Compound  Space group  Case  Method  Mean atomic volume [Å³/atom]  measured
Pb4MnFeSe4Te2  P3m1  1 + 1 superlattice  PBEsol  26.0  -
tetragonal TaNbO₄F₂  P4/mmm, #123  1 + 1 superlattice  PBE  15.5  -
monoclinic Co₂Ni₂GeSi₃  Pm, #6  -  SevenNet-0 (machine-learned potential)  12.3  -
orthorhombic ordered Hf₀.₅Ti₀.₅Ge  Amm2, #38  -  LDA  16.6  -
trigonal molybdenum tungsten aluminum nitride MoWAl₂N₄  P3m1, #156  1 + 1 superlattice  LDA  10.9  -
tetragonal magnesium lanthanum scandium oxide MgLaScO₄  I4mm, #107  1 + 1 superlattice  PBEsol  12.1  -
trigonal yttrium lutetium oxide YLuO₃  P3m1, #156  1 + 1 superlattice  MACE-MPA-0 (machine-learned potential)  13.3  -
orthorhombic TiGeO₄  Pmma, #51  2 + 2 superlattice  PBEsol  11.0  -
trigonal intermetallic CdAg  P-3m1, #164  2 + 2 superlattice  PET-MAD-S 1.6 (machine-learned potential)  18.9  CdAg (Pm-3m): volume 18.46 Å³/atom (diffraction)
monoclinic FeCoSb₂PS  Pm, #6  2 + 2 superlattice  PET-OMat-S (machine-learned potential)  17.0  -
tetragonal lithium silver bismuth antimonide Li₄Ag₂BiSb  P-4m2, #115  1 + 1 superlattice  PET-OMAD-S (machine-learned potential)  18.3  -
cubic intermetallic Mo₆IrPt  Pm-3, #200  1 + 1 superlattice  PBE  15.6  -
orthorhombic Cu₂MnSnSe₂S₂  Fmm2, #42  1 + 1 superlattice  PBE  22.4  -
orthorhombic sodium gold arsenide Na₂AuAs  Cmcm, #63  -  PBE  23.2  -
rhombohedral Mo₂As₂O  R-3m, #166  -  BLYP  22.0  -
monoclinic TaAsP  P2/c, #13  2 + 2 superlattice  PBE  17.2  -